{"compound": "Ni₄NbTi₅", "space_group": "P4/m, #83", "system": "(100) face, spin polarization neglected", "method": "DFT-r2SCAN", "surface energy γ [J/m2]": 2.3}
{"compound": "Sc₄C₃", "space_group": "R3̄m, #166", "method": "DFT-r2SCAN", "modulus of rigidity (G) [GPa]": 60, "Young's modulus E [GPa]": 150}
{"compound": "NbMnN", "space_group": "P4/nmm, #129", "system": "double counting: fixed, bands: r2scan, kelvin: 600", "method": "r²SCAN+DMFT at 600 K with a fixed double counting, paramagnetic", "gap in the paramagnetic DMFT spectral function [eV]": 0.0, "max. long-lived local moment mz (DMFT, PM phase) [μB]": 0.86, "largest instantaneous local magnetic moment along one axis from DMFT [μB]": 2.09}
{"compound": "InAlNbSe5", "space_group": "C2/m", "method": "r²SCAN+rVV10", "remark": "the magnetic order is undecided", "largest atom-resolved magnetic moment [μB]": 0.29, "saturation magnetic polarisation Js [T]": 0.00, "modulus of the electron spin polarization P(EF) [%]": 0.00, "energy of the lowest non-ferromagnetic order relative to the ferromagnetic state [meV per magnetic atom]": -2}
{"compound": "La6O8(O2)", "space_group": "C2/m", "method": "DFT-r2SCAN", "energy relative to competing phases [meV per atom]": 4}
{"compound": "ThCrS₃", "space_group": "Pnma, #62", "system": "(101) face", "method": "r²SCAN+rVV10", "remark": "may be polar", "surface energy γ [J/m2]": 1.1}
{"compound": "Al₃CuO₆", "space_group": "Pc, #7", "method": "DFT-r2SCAN", "atomic volume [A^3/atom]": 9}
{"compound": "Pd₂Ti₄La", "space_group": "P4/nmm, #129", "method": "DFT-r2SCAN", "atomic volume [A^3/atom]": 19}
{"compound": "TiGe₂N₄", "space_group": "P6₃/mmc, #194", "method": "DFT-r2SCAN", "formation energy [eV per atom]": -0.5}
{"compound": "La₃SbO₃", "space_group": "C2/m, #12", "method": "r²SCANh", "atomic volume [A^3/atom]": 22, "expt.": "volume 22.02 Å³/atom (293 K, diffraction)"}
{"compound": "BeRbSb", "space_group": "Cmce, #64", "method": "DFT-r2SCAN", "atomic volume [A^3/atom]": 35}
{"compound": "AlZnAgO₃", "space_group": "R3m, #160", "method": "DFT-r2SCAN", "net magnetic moment μ [μB/atom]": 0.0}
{"compound": "BaTeO₆S", "space_group": "P2₁, #4", "method": "DFT-r2SCAN", "crystallographic density Dx [g cm⁻³]": 4.72, "energy relative to competing phases [meV per atom]": 37, "crystal binding energy relative to isolated atoms [eV per atom]": 4.65}
{"compound": "Sn₂HgCu₂O₄", "space_group": "Cm, #8", "method": "r²SCAN+rVV10", "formation energy [eV per atom]": -1.2}
{"compound": "CuSi3", "space_group": "Imma", "method": "DFT-r2SCAN", "atomic volume [A^3/atom]": 18}
{"compound": "GaTi₅BaN₂", "space_group": "I4mm, #107", "method": "DFT-r2SCAN", "crystallographic density Dx [g cm⁻³]": 5.62, "energy relative to competing phases [meV per atom]": 325, "crystal binding energy relative to isolated atoms [eV per atom]": 5.02, "DOS at the Fermi level [per eV per atom]": 0.82}